DFT results

The neutral Ar_i defect in Li3ClI2 (Imm2, No. 44) (30-site supercell, all Δμ = 0 relative to the elemental phases) was studied in PET-OMat-S (machine-learned potential), where its defect formation energy equals 1.10 eV. Mg2Rh2Si (P4/mbm) was studied in DFT (PBEsol), where its bulk modulus equals 129 GPa. The (010) surface plane of Ca2AlSi (Amm2, No. 38) (film 19.9 angstroms in thickness) was studied in PBEsol+D3, where its density of states within about 0.2 eV of the Fermi level equals 0.443 states/eV per atom. Within DFT (r2SCAN), the Ni_Pt defect (site 1 of 2) in Ba6Pt2PdAu (R3, No. 146) (1/6 substitution) is found to have a density of states within about 0.4 eV of the Fermi level of 0.607 states/eV per atom. The Os_Fe defect in CrFe2AlC (P4/mmm, No. 123) (1/12 substitution) was studied in r2SCAN+rVV10, where its density of states within about 0.4 eV of the Fermi level equals 0.660 states/eV per atom, its spin polarisation near the Fermi level equals -32.53 %, its net spin moment of the cell equals 33.39 μB and its largest spin moment on one atom equals 2.329 μB. galena (PbS) (Fm-3m, No. 225) was studied in hybrid DFT (HSE06), where its shear modulus (Hill average) equals 32.87 GPa, its Young's modulus (Hill average) equals 82.78 GPa, its elastic constant C11 equals 135.9 GPa, its elastic constant C12 equals 18.00 GPa, its elastic constant C44 equals 21.77 GPa and its Poisson's ratio (Hill average) equals 0.259. In the lab, it shows a shear modulus of 32.6 GPa (galena, isotropic mean value for mineral), a Young's modulus of 71.5 GPa (galena), a C11 of 127 GPa (rock salt, 300 K), a C12 of 29.8 GPa (cubic), a C44 of 24.8 GPa (300 K) and a Poisson's ratio of 0.276 (isotropic average of measured elastic constants). Within DFT (r2SCAN), Zr2Ta3NbN2 (P4mm) is found to have a calculated band gap of 0.00 eV. The (11-20) surface plane of Ni2AuSn4 (R-3m, No. 166) (film 10.5 angstroms in thickness) was studied in DFT (PBEsol), where its surface energy equals 0.97 J/m². The Ta_Ti defect (site 1 of 3) in Ti10Ga6C (P-31m, No. 162) (with 3.33% tantalum) was studied in r2SCAN+SOC, where its density of states within about 0.4 eV of the Fermi level equals 0.822 states/eV per atom. Within DFT (r2SCAN), CrB-type ScSi (Cmcm) is found to have a lattice constant a of 3.993 Å, a lattice constant b of 9.892 Å and a lattice constant c of 3.663 Å. Measurements on it find a = 3.988, b = 9.882, c = 3.659 Å (powder, experimental cell quoted from ICSD 42946, on the paper's own axes). Sb substituting for Sn in Pb3SnSe2Te2 (P4mm) (1 in 4) was studied in r2SCAN+rVV10 (remark: doubtful), where its substitution energy equals 0.97 eV. lizardite-1T (Mg3H4Si2O9) was studied in r2SCAN+rVV10, where its volume equals 9.8 Å³ per atom. When it is measured, the volume is 9.90 Å³/atom (diffraction). The La_Ti defect in TiS3 (P2_1/m, No. 11) (1/8 substitution) was studied in r2SCAN+D3(BJ), where its net spin moment of the cell equals 1 μB and its largest spin moment on one atom equals 0.094 μB. Within DFT (r2SCAN), the Cd_Ga defect in Hf6RuGa2 (P-62m, No. 189) (1/6 substitution) is found to have a density of states within about 0.4 eV of the Fermi level of 0.957 states/eV per atom. Within hybrid DFT (HSE06), the (100) surface plane of TlIn4I5 (Immm, No. 71) (film 4.8 angstroms in thickness) is found to have a surface energy of 0.07 J/m². A neutral Sr vacancy in SrCoSi (P4/nmm) (24-atom cell) was studied in hybrid DFT (HSE06), where its density of states within about 0.4 eV of the Fermi level equals 0.424 states/eV per atom. Within r2SCAN+D3(BJ), neutral vanadium on the Te site in Cu3VS2Te2 (Cmm2, No. 35) (32 atoms/cell) is found to have a net spin moment of the cell of 5 μB and a largest spin moment on one atom of 3.083 μB. Within DFT (LDA), a sheet of Mo2Se3Te (P2/m, No. 10) (layer number N = 1) (remark: doubtful) is found to have an ionization potential of 5.66 eV. Within DFT (PBEsol), the (001) surface plane of Fe3Co2Pt4 (C2/m, No. 12) (film 15.0 angstroms in thickness) is found to have a net moment of 1.54 μB per atom. The (0001) surface of AuAl (P63/mcm) (9.5 Å film) was studied in r2SCAN+SOC, where its density of states within about 0.2 eV of the Fermi level equals 0.302 states/eV per atom. Within hybrid DFT (HSE06), the (010) surface of Y2PtSi (Amm2) (4.0 Å film) (remark: doubtful: this k-mesh is coarse for a metal) is found to have an electron affinity of 1.85 eV. Within rMS-RPBEl, the (110) surface of Sr2MgZn (P4/mmm) (5.5 Å film) (remark: doubtful) is found to have a density of states within about 0.2 eV of the Fermi level of 0.883 states/eV per atom. Within DFT (PBEsol), a neutral Ag-on-Cu antisite in Sc4Pt2AgCu (R-3m) (32-atom cell, from the pure elements) is found to have a defect formation energy of 0.04 eV. HfZrGe2O8 (P-1) was studied in DFT (r2SCAN), where its mean distance from Hf to its 6 nearest neighbours equals 2.070 Å.